First-principles data

compound	symmetry	case	theory	remark	net magnetic moment [μB/atom]	experimental value
Ag4MnCoAl2S8	C2	-	r²SCAN	-	0.38	-
CoFe<sub>5</sub>	P2/m	-	r²SCAN	-	2.49	-
Sn<sub>2</sub>VS<sub>4</sub>Se<sub>2</sub>	C2/m	-	DFT-LDA	-	0.11	-
CeY3S6	P21/m	-	GGA-PBEsol	-	0.09	-
Ni<sub>2</sub>Co	-	film with its surfaces parallel to the (0001) planes, thickness ≈ 12 Å, indexed as {111} in the underlying cubic cell	GGA-PBEsol	-	1.01	-
NdH2O2Cl	P21/m	(010) surface, 5.7 Å film	GGA-PBEsol	-	0.50	-
Sn<sub>6</sub>Mn<sub>6</sub>Hf	P6/mmm	-	v2-sregTM	-	0.99	-
Co<sub>2</sub>Ir<sub>2</sub>Ru	R-3m	-	r²SCAN	-	0.96	-
Mn2Ga5	P4/mbm	-	BEEF-vdW	-	0.64	saturation moment per atom 0.3871 μB (magnetisation measurement)
(100)-oriented MoCs<sub>2</sub>OF<sub>5</sub> surface	I4mm	t<sub>film</sub> = 6.4 Å	GGA-PBEsol	-	0.11	-
ZnAuPdNi	Pmmm	-	HISS	doubtful: the cell isn't fully relaxed	0.24	-
Co3PtNi2	-	(001) film, about 10 Å thick, with Cu for the outermost Co	r²SCAN	-	0.93	-